r2SCAN run on trigonal RuPdF6 (P-3) finished: average DOS within approximately ±0.4 eV of the Fermi level = 0.356 states/eV per atom, maximum local spin moment = 1.234 Bohr magnetons
r2SCAN run on Ruddlesden-Popper FeSr2O4, spins parallel finished: average DOS within approximately ±0.4 eV of the Fermi level = 0.131 states/eV per atom, spin polarisation in the vicinity of the Fermi level = 15.73 %, maximum local spin moment = 3.233 Bohr magnetons [measured: FeSr2O4 (I4/mmm): ordered moment 2.65 μB (for Fe, 1.8 K, neutron powder diffraction)]
r2SCAN run on orthorhombic PbSnFe (Ima2), spins alternating (100) planes finished: average DOS within approximately ±0.4 eV of the Fermi level = 0.793 states/eV per atom, maximum local spin moment = 2.688 Bohr magnetons, energy relative to the ferromagnetically initialized state = 375.5 meV per Fe atom
r2SCAN run on orthorhombic VTiHf2O8 (Pmm2) finished: average DOS within approximately ±0.4 eV of the Fermi level = 0.132 states/eV per atom, spin polarisation in the vicinity of the Fermi level = 99.15 %, maximum local spin moment = 1.033 Bohr magnetons